First-principles data

When Sn2Si4C3Ge3 (P3m1, trigonal) ((0001) in-plane biaxial strain of +3.6%) is calculated with rev-vdW-DF2 (remark: doubtful), the energy relative to the unstrained cell is 23.25 meV/atom and the mean in-plane stress, positive in tension is 6.081 GPa. When ordered Sc0.75In0.25N (C2/m, monoclinic) (C2/m chemical order, 38% hetero-pairs) is calculated with DFT (r2SCAN), the formation energy is -1.62 eV per atom. We ran PET-OMat-S (machine-learned potential) on InAu3O2 (Pmma) (+0.75% uniaxial strain along [001]) and found that its volume is 19.9 Å³ per atom. We ran DFT-PBEsol on Ga2NP (P3m1, trigonal) and found that its density is 4.932 g/cm³, its mean distance to the nearest neighbour is 2.064 Å, its lattice constant a is 3.503 Å, its lattice constant c is 5.842 Å and its mean distance from the Ga site to its first shell of neighbours is 2.059 Å. When PdAuSn8 (C222) (+1% biaxial strain in the (001) plane) is calculated with PET-OMAD-S (machine-learned potential), the energy relative to the unstrained cell is 1.358 meV/atom and the mean in-plane stress, positive in tension is 0.887 GPa. We ran rev-vdW-DF2 on FeB2N3 (R32, rhombohedral) (-2.4% biaxial strain in (0001), no Poisson relaxation) and found that its net magnetic moment is 0.17 μB per atom. When a two-dimensional (2D) nanosheet of FeMnP2O6 is calculated with optB86b-vdW (remark: doubtful: the smearing may have much effect on the result), the work function is 6.31 eV. When IrAgCd4Al2 (R3m) (at 5 GPa) is calculated with DFT-PBEsol, the change in volume is -5.830 %. When lanthanum lutetium aluminum oxide (LaLuAl2O6) (I-42m, tetragonal) is calculated with HSE06@PBE, the calculated band gap is 5.62 eV. When SnO2 (tin dioxide) (Fd-3m, cubic) is calculated with rigid-ion Morse (force field), the volume is 29.0 Å³ per atom. In the lab, SnO2 (P42/mnm) shows a volume of 11.91 Å³/atom (diffraction). When ordered Mg0.125Zn0.875O (Pm, monoclinic) (-1.5% [001] uniaxial strain, lateral dimensions fixed) is calculated with DFT-PBE, the mean distance to the nearest neighbour is 1.985 Å, the shortest distance from O to its first shell of neighbours is 1.971 Å and the longest distance from O to its first shell of neighbours is 2.002 Å. We ran DFT-PBE on Sc2GeSiO7 (Cm, monoclinic) and found that its shortest distance from Sc to its first shell of neighbours is 2.069 Å and its longest distance from Sc to its first shell of neighbours is 2.251 Å. We ran DFT-PBEsol on a sheet of HgSbSeS2 (+1.6% biaxial strain in its plane) and found that its mean distance to the nearest neighbour is 2.415 Å, its height between the outermost atoms is 5.250 Å, its shortest distance from S to its first shell of neighbours is 2.361 Å and its longest distance from S to its first shell of neighbours is 2.718 Å. We ran MACE-MPA-0 (machine-learned potential) on InGaP2 (P-4m2) (on the lattice of InGaAs2) and found that its shear modulus (Hill average) is 29.45 GPa, its Young's modulus (Hill average) is 71.02 GPa, its elastic constant C11 is 82.04 GPa, its elastic constant C12 is 9.98 GPa, its elastic constant C13 is 26.54 GPa and its elastic constant C33 is 72.21 GPa. We ran GFN1-xTB (tight binding) on rutile TiO2 (P42/mnm) (+1% uniaxial strain along [001]) and found that its energy relative to the unstrained cell is 0.713 meV/atom and its uniaxial stress, positive in tension is 2.410 GPa. When ordered PdNiGe0.5Si1.5 (Pm, monoclinic) ((010) in-plane biaxial strain of -3.6%) is calculated with MACE-MPA-0 (machine-learned potential), the volume is 13.7 Å³ per atom. We ran PET-MAD-S 1.6 (machine-learned potential) on GeHf2N4 (I-42d) and found that its shear modulus (Hill average) is 99.88 GPa, its Young's modulus (Hill average) is 252.9 GPa, its elastic constant C11 is 300.5 GPa, its elastic constant C12 is 148.2 GPa, its elastic constant C13 is 100.1 GPa and its elastic constant C33 is 323.8 GPa. When ordered GeS0.5Se0.25Te0.25 (Pm, monoclinic) (Pm chemical order, 22% hetero-pairs) is calculated with hybrid DFT (HSE06), the calculated band gap is 0.94 eV. When molybdenum niobium sulfide (Mo3NbS8) (Pmm2, orthorhombic) is calculated with PBE+D3(BJ), the formation energy is -1.04 eV per atom. When scandium indium hafnium nitride (Sc2InHf2N5) (R-3m, rhombohedral) is calculated with DFT (r2SCAN), the calculated smallest direct gap is 1.043 eV. When In2AsSb (P-4m2) is calculated with PET-OMat-S (machine-learned potential), the bulk modulus is 44 GPa. When indium sodium oxide (In3Na5O4) (P2, monoclinic) is calculated with vdW-DF-cx (remark: doubtful: it includes the strain energy of another functional's geometry), the formation energy is -1.10 eV per atom. When Ru2IrNi intermetallic (Pmm2, orthorhombic) is calculated with AM05, the density of states within about 0.2 eV of the Fermi level is 1.201 states/eV per atom and the mean Fermi velocity is 3.080 10⁵ m/s. We ran DFT-PBE on MgHgZnTe3 (P3m1) (-4.5% biaxial strain in the (0001) plane, other dimensions held) and found that its energy relative to the unstrained cell is 39.85 meV/atom and its mean in-plane stress, positive in tension is -4.602 GPa. When MgHfSb2 (R-3m) is calculated with PET-OMAD-S (machine-learned potential) (remark: without LO-TO splitting), the highest zone-center phonon frequency is 192 cm⁻¹. We ran DFT (r2SCAN) on ordered CsCl0.5I0.5 (R-3m, rhombohedral) and found that its mean electron effective mass is 0.39 electron masses. We ran DFT (LDA) on L12 FeNi3 and found that its volume is 10.2 Å³ per atom. When FeNi3 (Pm-3m) is measured, the volume is 11.14 Å³/atom (diffraction). When ordered Ge0.25Si0.75O2 (C2, monoclinic) is calculated with GW (G₀W₀@PBE), the calculated band gap is 8.08 eV. When hafnium tantalum carbide (HfTaC2) (P4/mmm, tetragonal) is calculated with DFT (LDA), the density of states within about 0.2 eV of the Fermi level is 0.267 states/eV per atom and the mean Fermi velocity is 7.987 10⁵ m/s. We ran DFT-PBEsol on HgMgSeTe (R3m) and found that its calculated smallest direct gap is 0.226 eV. When Ge3Si (P-3m1) (-1% biaxial strain in the (11-20) plane) is calculated with DFT (LDA), the volume is 21.3 Å³ per atom. When TiSi3O8 (P-4m2, tetragonal) is calculated with DFT-PBEsol (remark: doubtful), the hole mass (harmonic mean over directions) is 1.545 m_e.